Simulation summary

[r2SCAN+U] BiCa8Mo15O32 (C2/m, monoclinic): maximum atomic magnetic moment μ_max = 1.74 Bohr magnetons, saturation magnetisation μ_0M_s = 0.05 T, energy of the lowest non-ferromagnetic order relative to the ferromagnetic state = -87.7 meV per magnetic atom
[derived from a search for surface states (r2SCAN)] monoclinic HfMo2O8 (C2/c, monoclinic) (remark: may differ on a face or cut of like energy): fraction of the bulk semilocal band gap retained at the surface = 78 %
[HSE] Ag2CrO4 (Pnma, orthorhombic): HSE06 conduction-band complexity factor = 1.9, HSE06 electron effective mass along the lightest direction = 2.56 m_e, HSE06 electron effective mass along the heaviest direction = 10.16 m_e, HSE06 minimum direct CB1–CB2 splitting near the CBM = 0.00 eV, assured electron complexity factor (HSE06) = 1.9, assured DOS mass m_d* for electrons from HSE06 = 5.64 m_e
[r²SCAN] LaNbO3(TeO3) (P-1): density = 5.78 g/cc, formation energy with respect to competing phases = -12 meV/atom, cohesive energy per atom = 5.95 eV per atom
[DD-r2SCANH] KNaS3 (Cmc21): DD-r²SCANH E_g(min. direct) − E_g(fundamental) = 0.08 eV
[r2SCAN+D4] YAlC (Cmcm): incompressibility = 109 GPa
[HSE] O7Pa2Pb2 (Fd-3m, cubic): theoretical lowest direct bandgap = 2.75 eV
[HSE] BrNZn2 (Pna2_1, orthorhombic): theoretical bandgap energy = 3.35 eV [experiment: band gap = 3.28 eV]
[r2SCAN+U] GdVO4 (I41/a): density = 6.18 g/cc, formation energy with respect to competing phases = 21 meV/atom [experiment: GdVO4 (I41/amd): density = 5.47 g/cm³ (single crystal)]
[r2SCAN+U] CdCo16Ge7O32 (P-43m, cubic): density = 5.86 g/cc, formation energy with respect to competing phases = 37 meV/atom, DOS at the Fermi level = 0.16 per eV per atom
[r²SCAN] Fe13Sn3 (Pm-3m, cubic): maximum atomic magnetic moment μ_max = 2.94 Bohr magnetons, saturation magnetisation μ_0M_s = 1.86 T, absolute value of the spin polarization at E_F = 31 %, energy of the lowest non-ferromagnetic order relative to the ferromagnetic state = 108 meV per magnetic atom
[r2SCAN+rVV10] ZnBeO2 (Pna21): energy of the next band above the CBM at the same k-point, relative to the CBM = 3.65 eV, minimum splitting between the top two valence bands near the VBM = 0.00 eV, lowest hole effective mass in any crystal direction = 1.41 m_e, effective hole mass m_h* along the direction of largest mass = 3.78 m_e, magnitude of the exchange splitting of the valence band edge = 0.00 eV, VB1–VB2 splitting at the VBM = 0.05 eV
[r²SCAN] wurtzite-derived beta-CuGaO2, (100) face: χ (semilocal DFT) = 4.52 eV, ionisation energy I at the semilocal level = 5.07 eV
[r²SCAN] Be2Hf2Tl (P4/mbm, tetragonal): net magnetization = 0.00 Bohr magnetons per atom
[r2SCAN+rVV10] BaCs2O7P2 (P2_1/c, monoclinic), (100) face, atoms: as cut: ionisation energy I at the semilocal level = 5.21 eV, χ (semilocal DFT) = -0.26 eV
[r²SCAN] NaHoGeO4 (Pnma), (010) surface (remark: 4f levels left out): ionization potential (IP) = 5.97 eV
[r²SCAN] Al2O2Y5 (Imma, orthorhombic): shear modulus G = 34 GPa, Young's modulus = 88 GPa
[r²SCAN] C3GeTi4 (P6_3/mmc, hexagonal): incompressibility = 201 GPa
[r²SCAN] Mn2MoP12 (C2/c, monoclinic): mean atomic volume = 14.5 Å³/atom
[the study of doping limits (r2SCAN, against HSE06's band edges)] HfOS (P213): n-type doping limit below the conduction band minimum = 0.01 eV, p-type pinning energy relative to the VBM = 0.56 eV, minimum of the electron and hole doping limits = 0.01 eV
[G0W0@r2SCAN] LiAgSiF6 (P-31c): bandgap calculated with G0W0 = 7.70 eV
[r²SCAN] Mg24Ni3O32SnZn4 (I4/mmm, tetragonal), (001) face (remark: may be polar): specific surface energy = 0.76 J m⁻²
[r²SCAN] InS6Sc3 (C2/c, monoclinic), (010) face: specific surface energy = 0.51 J m⁻²
[r²SCAN] larnite (Ca2O4Si), neutral oxygen monovacancy: change in net magnetic moment per vacancy = 0.00 Bohr magnetons
[r2SCAN+rVV10] CaCdSn2As4 (I-4): incompressibility = 50 GPa
[r²SCAN] GaGd3 (Pm-3m, cubic): maximum atomic magnetic moment μ_max = 7.52 Bohr magnetons, saturation magnetisation μ_0M_s = 2.51 T, absolute value of the spin polarization at E_F = 37 %, energy of the lowest non-ferromagnetic order relative to the ferromagnetic state = 34 meV per magnetic atom
[r²SCAN] BeMgTe2 (I-42d, tetragonal), (110) face: specific surface energy = 0.38 J m⁻²
[r²SCAN] AcBi3S6 (P2_1/m, monoclinic): formation energy from the elements = -0.93 eV per atom
[HSE] GaGeO3 (R-3): HSE06 conduction-band complexity factor = 1, HSE06 electron effective mass along the lightest direction = 0.64 m_e, HSE06 electron effective mass along the heaviest direction = 1.11 m_e, HSE06 minimum direct CB1–CB2 splitting near the CBM = 2.48 eV, assured electron complexity factor (HSE06) = 1, assured DOS mass m_d* for electrons from HSE06 = 0.73 m_e
[r²SCAN] Ba2ZnGe2O7 (P-421m), (101) surface: specific surface energy = 0.81 J m⁻²
[r2SCAN+rVV10] KGe3Te4 (Cmmm): density = 5.59 g/cc, formation energy with respect to competing phases = 154 meV/atom, cohesive energy per atom = 3.06 eV per atom, DOS at the Fermi level = 0.43 per eV per atom
[r²SCAN] Bi3Ge6WO18 (P1) (remark: the magnetic order is undecided): maximum atomic magnetic moment μ_max = 0.30 Bohr magnetons, saturation magnetisation μ_0M_s = 0.03 T, energy of the lowest non-ferromagnetic order relative to the ferromagnetic state = 0.0 meV per magnetic atom